DFT results

1. L12 trititanium aluminide: r2SCAN meta-GGA shear modulus 68 GPa, Young modulus 169 GPa; vs experiment: Ti3Al (P63/mmc): shear modulus 59 GPa; Ti3Al (α2, P63/mmc): Young's modulus 145 GPa
2. hexagonal YPtIn (No. 189): r2SCAN meta-GGA shear modulus 35 GPa, Young modulus 95 GPa
3. Cs2MgS3 (P-1): DFT (PBEsol) shear modulus 6 GPa, Young modulus 15 GPa
4. triclinic LiNi3W4O16 (No. 2): r2SCAN+U shear modulus 56 GPa, Young modulus 149 GPa
5. cubic Cu3S4 (No. 227): r2SCAN meta-GGA shear modulus 22 GPa, Young modulus 62 GPa
6. orthorhombic CoNi5Sn2 (No. 38): r2SCAN meta-GGA shear modulus 70 GPa, Young modulus 186 GPa
7. orthorhombic Pd3As2 (No. 72): r2SCAN meta-GGA shear modulus 41 GPa, Young modulus 112 GPa
8. hexagonal ScNi4Si (No. 187): r2SCAN meta-GGA shear modulus 78 GPa, Young modulus 204 GPa
9. orthorhombic InIrO4 (No. 65): r2SCAN meta-GGA shear modulus 80 GPa, Young modulus 214 GPa
10. hexagonal BaCuP (No. 194): r2SCAN+rVV10 shear modulus 42 GPa, Young modulus 104 GPa
11. La5Ni2Si3 (P63/m): r2SCAN meta-GGA shear modulus 22 GPa, Young modulus 60 GPa
12. triclinic GdCd11O7NS4 (No. 1): r2SCAN meta-GGA shear modulus 16 GPa, Young modulus 44 GPa
13. tetragonal CuNi14CoTh16N32 (No. 79): r2SCAN meta-GGA shear modulus 91 GPa, Young modulus 234 GPa
14. CaMnF4 (P21/c): DFT (PBEsol) shear modulus 30 GPa, Young modulus 78 GPa
15. trigonal Y4ScN4F2 (No. 164): r2SCAN+rVV10 shear modulus 89 GPa, Young modulus 218 GPa
16. monoclinic La2Bi4O9 (No. 5): r2SCAN+rVV10 shear modulus 32 GPa, Young modulus 85 GPa